Calculated properties

1. As1 Cr3 P2 Ru3 [Amm2, No. 38]: PBE magnetization M 0.0 μB per atom
2. Fe1 Mo1 Ni2 [P4/mmm, No. 123]: PBE magnetization M 0.9 μB per atom
3. Ag1 Co1 [Cmmm, No. 65]: PBE magnetization M 0.9 μB per atom
4. Au3 Co3 Fe2 [P-4m2, No. 115], lattice fixed to that of Fe2Co3Cu3: PBEsol magnetization M 1.2 μB per atom
5. B20 MnSi [P213], -2.4% biaxial strain in the (001) plane, other dimensions held: PBE magnetization M 0.4 μB per atom [measured: unstrained MnSi (cubic B20, P213): saturation moment per atom 0.2 μB (single crystal, SQUID magnetometry)]
6. HgMnS2 [P3m1]: PBE magnetization M 1.2 μB per atom
7. Fe1 La1 S3 [R3m, No. 160], at 3 GPa: PBE magnetization M 0.0 μB per atom
8. Al1 Ga1 Ge2 Mn2 [P4mm, No. 99], (110) plane strained biaxially by -0.8%: PBEsol magnetization M 0.6 μB per atom
9. Fe1 Ge2 [Fmmm, No. 69]: RPBE magnetization M 0.0 μB per atom
10. Fe1 S4 Ta1 [P-6m2, No. 187]: WC magnetization M 0.2 μB per atom
11. Br6 Mo1 V1 [P-31m, No. 162]: HSE06 magnetization M 0.6 μB per atom
12. Fe3 Ni1 [Fm-3m, No. 225], at 9 GPa: r2SCAN magnetization M 2.3 μB per atom
13. Gd1 O3 Sc1 [P3m1, No. 156]: HSE03 magnetization M 1.4 μB per atom
14. FePd [R-3m], at 3 GPa: AM05 magnetization M 1.6 μB per atom [measured: Fe0.5Pd0.5 (alloy, Fm-3m) at ambient pressure: saturation moment per atom 1.604 μB]
15. Ba2MnFeO6 [P4/mmm], +3% biaxial strain in the (001) plane, other dimensions held: PBEsol magnetization M 0.7 μB per atom
16. Tl6VO5 [I4mm]: r2SCAN magnetization M 0.0 μB per atom